Simulation summary

In experiments on unstrained Ti2Ga (P63/mmc), the volume is 16.15 Å³/atom (diffraction). We ran PBEsol on Ti₂Ga (P6₃/mmc) ((0001) in-plane biaxial strain of -1.5%) and found that its cell volume per atom is 15 Å^3/atom.
Experimentally, unstrained NaBr (Fm-3m) has a band gap of 7.1 eV. When rock-salt NaBr (Fm3̄m) (+3% biaxial strain in (111), no Poisson relaxation) is calculated with HSE06@PBE, the calculated band-gap energy is 5.0 eV.
We ran PBEsol on CaAl₂Si₂ (P3̄m1) (cell parameters taken from SrAl₂Si₂) (remark: doubtful) and found that its free-carrier plasma energy in the ab plane is 1.981 eV.
In the lab, Al4C3 (R-3m) shows a band gap of 2.0 eV (approximate value). When rhombohedral Al₄C₃ (R3̄m) is calculated with GW (G₀W₀@PBE), the calculated band-gap energy is 2.1 eV.
When ZrRu (Pm-3m) is measured, the volume is 17.21 Å³/atom (diffraction). We ran PBE on CsCl-type ZrRu and found that its cell volume per atom is 17 Å^3/atom.
We ran PBEsol on ScIrSi₃ (I4mm) and found that its B0 is 139 GPa.
We ran rigid-ion Morse (force field) on Cu₂O (Pn3̄m) ((001) in-plane biaxial strain of +0.5%) and found that its strain-induced change in total energy is -0.052 meV per atom and its mean in-plane stress σ∥ (positive = tensile) is -0.130 GPa.
We ran PBEsol on zinc-blende AlP (F4̄3m) and found that its cell volume per atom is 20 Å^3/atom.
We ran PBEsol on TiSiO₄ (I4̄m2) (uniaxial [110] strain of +2.4%) and found that its average strain perpendicular to the loading direction is -0.792 %.
We ran PBEsol+D3(BJ) on BAl₂PAs₂ (P3m1) (remark: doubtful) and found that its electron effective mass is 0.14 mₑ.
When B2 RhAl (Pm3̄m) is calculated with LDA, the elastic stiffness coefficient c44 is 123.8 GPa, the polycrystalline Poisson's ratio ν (Hill average) is 0.301, the polycrystalline P-wave velocity is 6.605 km s⁻¹, the polycrystalline shear wave velocity is 3.521 km s⁻¹ and the ΘD (elastic) is 499.3 K.
We ran PW91 on tetragonal BaCu₂S₂ and found that its formation energy from the elements is -1.0 eV per atom.
When ordered In₀.₂₅Al₀.₇₅P (I4̄2m) is calculated with GFN1-xTB (tight binding), the cell volume per atom is 23 Å^3/atom.
As measured, InTe (Fm-3m) has a volume of 29.22 Å³/atom (diffraction). When InTe (Fm3̄m) is calculated with r2SCAN, the cell volume per atom is 30 Å^3/atom.
We ran revPBE on HfSiC₂ (P3m1) and found that its electron effective mass is 0.38 mₑ.
When HfZrCSi (P4/mmm) is calculated with SevenNet-0 (machine-learned potential), the elastic stiffness coefficient c44 is 55.69 GPa, the polycrystalline Poisson's ratio ν (Hill average) is 0.279, the polycrystalline P-wave velocity is 5.916 km s⁻¹, the polycrystalline shear wave velocity is 3.274 km s⁻¹ and the ΘD (elastic) is 425.2 K.